Computed values

When NiAg$_2$ in C2/m (at 16 GPa) is calculated with PBEsol, the volume is 13.3 Å³ per atom.
We ran HSE12 on Pb$_3$Sn$_2$HgSe$_6$ in C2/m and found that its volume is 28.0 Å³ per atom.
We ran HISS+SOC on ordered ScP$_{0.5}$As$_{0.5}$ in P6$_3$/mmc and found that its volume is 19.8 Å³ per atom.
We ran PET-OMat-S (machine-learned potential) on ordered MnSi$_{0.5}$Ge$_{0.5}$ in P2$_1$ ((001) in-plane biaxial strain of -1.6%) and found that its volume is 12.3 Å³ per atom.
We ran PBEsol on β-MnB (+1.5% strain applied along the [010] axis) and found that its volume is 8.1 Å³ per atom. When unstrained MnB (Pnma) is measured, the volume is 8.58 Å³/atom (diffraction).
When CuCrS$_2$ in R3m is calculated with MACE-MPA-0 (machine-learned potential), the volume is 18.5 Å³ per atom. Experimentally, it has a volume of 16.35 Å³/atom (300 K, diffraction).
We ran PBEsol on Cd$_5$Cu in P4/mmm and found that its volume is 19.1 Å³ per atom.
When Hg$_5$ZnS$_2$Te$_4$ in Cm is calculated with Stillinger-Weber (force field), the volume is 29.6 Å³ per atom.
When 6H-ZnS in P63mc (+2% biaxial strain in the (10-10) plane) is calculated with PBEsol, the volume is 19.6 Å³ per atom. Experimentally, unstrained ZnS (16-layer polytype, P63mc) has a volume of 19.78 Å³/atom (diffraction).
We ran PBEsol on Ti$_3$Ru$_4$Zn in R$\bar{3}$m and found that its volume is 13.8 Å³ per atom.
We ran PET-OMat-S (machine-learned potential) on Li10SiP2Se12 in P42mc and found that its volume is 22.8 Å³ per atom.
We ran HSE06 on Nb$_2$Mo$_5$Co in Pmmm and found that its volume is 15.5 Å³ per atom.
We ran r2SCAN on Ba$_2$LaTaO$_6$ in P2$_1$/c and found that its volume is 16.2 Å³ per atom.
When Bi$_5$SbS$_4$Te$_5$ in P3m1 ((0001) in-plane biaxial strain of +2%) is calculated with PET-OMat-S+D3(BJ) (machine-learned potential), the volume is 30.0 Å³ per atom.
We ran r2SCAN on Mg$_6$Zn$_3$HgS$_2$Te$_8$ in Cm ((100) in-plane biaxial strain of +1%) and found that its volume is 30.6 Å³ per atom.
We ran PET-OMat-S+D3(BJ) (machine-learned potential) on CS$_2$ in Cmce and found that its volume is 25.6 Å³ per atom.